Computed values

Formula; Space group; Case; Functional; Remark; Result; observed
HgZn2Cl6; P1; -; HSE06; -; calculated smallest direct gap 4.18 eV; -
cubic perovskite rubidium magnesium fluoride; -; -; r2SCAN; -; "ρ_calc 4.14 g/cm3; energy relative to competing phases -33 meV atom⁻¹; cohesion energy 4.56 eV per atom"; -
KBe2(BO3)F2; R32; -; PBEsol, Reuss's bound at 300 K; -; PBEsol Reuss bulk modulus KR at room temperature 27 GPa; bulk modulus 32 GPa (synchrotron powder XRD to 9.7 GPa)
Hf3Ca2O8; C2/m, #12; -; r2SCAN; -; formation energy per atom -3.6 eV per atom; -
TlFe2S2; Cmcm; -; r2SCAN; the magnetic order is undecided; "maximum on-site magnetic moment 2.94 μB; magnetic polarization J 0.00 T"; -
KFe2SbO5; P2/c; -; r2SCAN+U; -; V/N 15 Å³/atom; -
Bi4Au3Ho3; I-43d, #220; -; PBE; -; formation energy per atom -0.6 eV per atom; -
palladium sulfate; C2/c, #15; -; r2SCAN+U; -; formation energy per atom -1.2 eV per atom; -
GaRh4Hf2Sb; P4/mmm, #123; -; r2SCAN; -; "ρ_calc 12.44 g/cm3; energy relative to competing phases 106 meV atom⁻¹; cohesion energy 5.84 eV per atom; density of states at the Fermi energy 0.57 per eV per atom"; -
LaGdFe2O6; Pmn21; -; r2SCAN+U; -; ρ_calc 7.03 g/cm3; -
cesium dititanate; C2/m, #12; -; HSEsol; -; V/N 17 Å³/atom; -
strontium bromide iodide; Pnma, #62; -; HSE06; -; calculated energy band gap 4.6 eV; optical gap 5.7 eV (78 K)
TaNaN2; R-3m, #166; without spin polarization; r2SCAN; -; calculated energy band gap 1.6 eV; -
chromium(II) chloride; Immm, #71; -; r2SCAN+rVV10; -; V/N 24 Å³/atom; CrCl2 (Pnnm): volume 22.88 Å³/atom (diffraction)
IrCrSi; Pnma, #62; -; HSE06; -; Heyd–Scuseria–Ernzerhof (HSE06) energy gap Eg 0.12 eV; -
P2NCl7; C2/c, #15; -; r2SCAN+D4; -; formation energy per atom -0.8 eV per atom; -
thallium calcium bromide; Cmcm, #63; -; HSE06; -; calculated smallest direct gap 4.69 eV; -
tantalum dioxychloride; Imm2, #44; -; r2SCAN+rVV10; -; calculated energy band gap 2.8 eV; -
Ir2NiMn; P-6m2, #187; -; r2SCAN; -; "ρ_calc 15.60 g/cm3; energy relative to competing phases 119 meV atom⁻¹; cohesion energy 5.66 eV per atom; density of states at the Fermi energy 0.93 per eV per atom"; -
lead manganite; R-3, #148; -; r2SCAN+U+rVV10; -; "maximum on-site magnetic moment 2.59 μB; magnetic polarization J 0.00 T; lowest energy among non-FM spin configurations, referenced to FM -2.5 meV per magnetic atom"; -
NaSrSb; P-62m; -; r2SCAN; -; V/N 32 Å³/atom; -
Au3Pt2Na; P6/mmm, #191; -; r2SCAN; -; formation energy per atom -0.1 eV per atom; -
CoTa7Ge2; Cmc2_1, #36; -; PBE; -; V/N 17 Å³/atom; -
ScS2; Pa-3; -; PBE; -; "ρ_calc 2.94 g/cm3; energy relative to competing phases 343 meV atom⁻¹; cohesion energy 4.68 eV per atom"; -